DFT results

TaReSe3Te in P3m1, No. 156, at 6 GPa by PBE+D3(BJ) (remark: doubtful) -> largest atomic spin magnetic moment 0.000 μB
Pb2SnTiO6 (lead tin titanium oxide) in P4mm, No. 99, under uniaxial strain of -2% in the [100] direction by DFT-PBEsol -> strain energy 3.563 meV per atom, axial stress under uniaxial loading (tensile positive) -4.138 GPa
GaTe (gallium telluride) in Pm-3m, No. 221 by DFT-PBE (remark: doubtful) -> N(E) within ~0.2 eV of EF 0.604 states/eV per atom
Ba in P6/mmm, No. 191 by PBEsol+D3(BJ) -> atomic volume 51.2 Å³/atom; vs lab value: Ba (Im-3m): volume 63.44 Å³/atom (300 K, diffraction)
WNb intermetallic in Pm-3m, No. 221 by DFT (LDA) -> atomic volume 16.1 Å³/atom
T′-La2CuO4 in I4/mmm, +1.2% uniaxial strain along [110] by DFT-PBEsol (remark: doubtful) -> ⟨ε⊥⟩ -0.292 %
AuC6 (gold carbide) in P6/mmm, No. 191, at 9 GPa by DFT-PBEsol -> volume change -14.31 %
LuNbO4 in I41/amd by DFT-PBEsol -> orientationally averaged effective hole mass (harmonic average) 1.371 mₑ, VRH shear modulus G 34.39 GPa, E_Hill 95.76 GPa, C11 252.0 GPa, C12 91.39 GPa
ScAlSi2O7 in C2, No. 5 by DFT-PBE (remark: doubtful) -> orientationally averaged effective hole mass (harmonic average) 2.721 mₑ
GaAlSb2 (gallium aluminum antimonide) in P-4m2, No. 115 by SevenNet-l3i5 (machine-learned potential) (remark: without LO-TO splitting) -> top zone-centre optical mode 270 cm^-1
Nb2AsP in P1 by DFT-r2SCAN -> volumetric mass density 7.234 g/cc, average nearest-neighbor distance 2.553 Å, a 6.277 Å, lattice parameter b 6.774 Å, c 6.816 Å
Hf2TiTaO8 (hafnium titanium tantalum oxide) in P2, No. 3 by DFT-PBEsol -> volumetric mass density 7.560 g/cc, average nearest-neighbor distance 1.997 Å, a 5.573 Å, lattice parameter b 5.568 Å, c 5.765 Å, ∠(a, c) of the conventional cell 118.8 degrees